Simulation summary

CoFe (space group Pm-3m) by MACE-MPA-0 (machine-learned potential) -> Debye temperature (elastic) 540.6 K
Ca2WN2 (space group C2/m), -1.5% (100) biaxial strain by DFT-PBE -> V/N 16 Å^3/atom
Pd2Te2SeS (space group P3m1), P3m1 order with 38% unlike pairs by DFT-r2SCAN -> DOS within ~0.4 eV of EF 0.434 states/eV per atom
SnGe (space group P63/mmc) by DFT (LDA) -> frequency of the lowest Γ-point optical mode (negative values denote imaginary frequencies) 73.14 1/cm
MnOsSn (space group P63/mmc) by DFT (LDA) -> DOS within ~0.2 eV of EF 0.810 states/eV per atom, spin polarisation in the vicinity of the Fermi level 21.82 %, largest atomic spin magnetic moment 2.802 μ_B
Fe2PBr (space group R3m) by SevenNet-l3i5 (machine-learned potential) -> VRH shear modulus G 22.13 GPa, polycrystalline Young's modulus (Hill) 59.32 GPa, elastic stiffness c11 145.8 GPa, elastic stiffness c12 111.1 GPa, elastic stiffness c13 18.51 GPa, elastic stiffness c33 64.86 GPa
Ir2TlPb2 (space group P-3m1) by DFT-PBEsol -> E_form 0.3 eV atom⁻¹
Heusler TiZr2Al, cell parameters taken from HfZr2Al by DFT (LDA) -> DOS within ~0.2 eV of EF 1.447 states/eV per atom, average Fermi velocity 1.839 10⁵ m/s, spin polarisation in the vicinity of the Fermi level 14.13 %, largest atomic spin magnetic moment 0.656 μ_B
Hf2CN (space group R-3m), -2% (0001) biaxial strain by PET-MAD-S 1.6 (machine-learned potential) -> V/N 12 Å^3/atom
GeSe, sheet, cell parameters taken from GeS by HSE06@PBE -> computed energy gap 0.4 eV
Li2SrGeS4 (space group I-42m), +0.8% (001) biaxial strain by DFT-PBE -> computed energy gap 2.1 eV; vs measured: unstrained Li2SrGeS4 (tetragonal, I-42m): band gap 3.75 eV
TaW2N3 (space group P-6m2), +1% (0001) biaxial strain by DFT-PBEsol -> DOS within ~0.2 eV of EF 0.426 states/eV per atom
InGaSSe, sheet by r2SCAN+D3(BJ) -> ionization potential 6.1 eV
CaFe2F8 (space group I422) by PBE+U -> magnetic moment per atom 0.0 μ_B/atom
NbMoS2Se2 (space group P-6m2) by DFT-PBEsol (remark: doubtful: it includes the strain energy of another functional's geometry) -> E_form -0.9 eV atom⁻¹
TiTaNbC3 (space group P-3m1), P-3m1 order with 0% unlike pairs by DFT-PBEsol -> DOS within ~0.4 eV of EF 0.307 states/eV per atom, energy relative to the P3m1 ordering 10.53 meV atom⁻¹
Cd4SSe2Te (space group P3m1), ordering with P3m1 symmetry, 20% of pairs unlike by PW91 (remark: doubtful: it includes the strain energy of another functional's geometry) -> energy relative to the P3m1 ordering with 40% unlike pairs 0.284 meV atom⁻¹
NiHfO3 (space group R3c), on the lattice of NiTiO3 by DFT-r2SCAN (remark: doubtful) -> direction-averaged hole mass mh (harmonic mean) 5.299 m0
MgAl2O4 (space group Imma), +2.4% biaxial strain in the (010) plane by PBE0@PBE -> computed direct gap Eg,dir 6.742 eV
GdGaO3 (space group C2/m) by DFT-PBEsol -> compression modulus 144 GPa
Lu2In2AlGaN6 (space group Pm) by PW91 -> computed energy gap 1.3 eV
MgZn5O6 (space group P3m1), +1% biaxial strain in the (0001) plane by DFT-PBE -> strain perpendicular to the (0001) plane -0.963 %
La2FeBiO6 (space group R-3) by DFT-PBE (remark: not the ground state; without LO-TO splitting) -> highest optical phonon frequency at Γ 527 1/cm
PtAgCuAl (space group Pmmm), +0.8% uniaxial strain along [010] by DFT-r2SCAN -> V/N 14 Å^3/atom
SrIr2 (space group Fd-3m) by DFT-PBEsol (remark: without LO-TO splitting) -> highest optical phonon frequency at Γ 197 1/cm
Si3N2P2 (space group Pm) by MACE-MPA-0 (machine-learned potential) (remark: without LO-TO splitting) -> highest optical phonon frequency at Γ 577 1/cm
NbWS2Se2, sheet, under an in-plane biaxial strain of +1.6% by GFN1-xTB (tight binding) -> DOS within ~0.2 eV of EF 0.822 states/eV per atom, energy difference ΔE with respect to the unstrained lattice 4.989 meV atom⁻¹, mean in-plane stress (σxx + σyy)/2 (negative in compression) 1.375 N/m
Sb2Te3 (space group R-3m), +2% (0001) biaxial strain by PBE+D3(BJ) (remark: without LO-TO splitting) -> highest optical phonon frequency at Γ 161 1/cm; vs measured: unstrained Sb2Te3 (R-3m): highest zone-centre phonon 166.4 cm⁻¹ (Raman)
PtHgO2 (space group P21/c) by DFT-PBE -> computed direct gap Eg,dir 0.949 eV
BeZnSTe (space group Cm), -0.8% (001) biaxial strain by DFT-PBEsol -> energy difference ΔE with respect to the unstrained lattice 1.122 meV atom⁻¹, half-trace of the in-plane stress tensor (compression negative) -0.950 GPa
Hg5Se4Te (space group I-4m2), uniaxial strain ∥ [001]: -2% by MACE-MPA-0 (machine-learned potential) (remark: without LO-TO splitting) -> highest optical phonon frequency at Γ 152 1/cm
MnNiF4 (space group Cmmm) by DFT-PBEsol -> lattice parameter along the a axis 6.673 Å, b-axis lattice constant 6.723 Å, c 3.147 Å, density ρ 4.461 g/cc, mean nearest-neighbour (NN) spacing 2.017 Å